Computed values

* Fe2Co3Ge (P-3m1): DFT-HSE06 frequency of the lowest Γ-point optical mode (negative values denote imaginary frequencies) 185.2 1/cm
* In2GaAuO6 (No. 2), constrained to the ScIn2AuO6 lattice: DFT-PBEsol frequency of the lowest Γ-point optical mode (negative values denote imaginary frequencies) 65.05 1/cm, ε∞ (isotropic average) 6.357, static refractive index n(0) averaged over directions 2.521
* ZnSiO3 (Pm-3m): DFT (LDA) average volume per atom 8.5 Å^3/atom [measured: ZnSiO3 (C2/c): volume = 11.05 Å³/atom (diffraction)]
* Sr2BiSbO6 (No. 148), under 8 GPa: DFT-r2SCAN relative volume variation -5.317 %
* Ni6Zn2C (No. 225): PET-OMat-S (machine-learned potential) frequency of the lowest Γ-point optical mode (negative values denote imaginary frequencies) 104.1 1/cm
* Mg2HgZnTeSe3 (No. 25): DFT (LDA) (remark: doubtful) ε∞ (isotropic average) 7.401, static refractive index n(0) averaged over directions 2.720
* ZrMgSi (No. 187): PET-OMAD-S (machine-learned potential) (remark: doubtful: it relaxed to a cell whose proportions differ from the given one's by over 8%) isotropic shear modulus μ (Hill approximation) 55.73 GPa, aggregate Young's modulus Y (VRH) 140.6 GPa, elastic stiffness c11 176.8 GPa, elastic stiffness c12 64.65 GPa, elastic stiffness c13 71.08 GPa, elastic stiffness c33 126.4 GPa
* ReNiB2 (No. 38): r2SCAN+rVV10 electronic density of states near the Fermi level (within about 0.2 eV) 0.288 states/eV per atom, average electron speed at the Fermi level 4.103 10⁵ m/s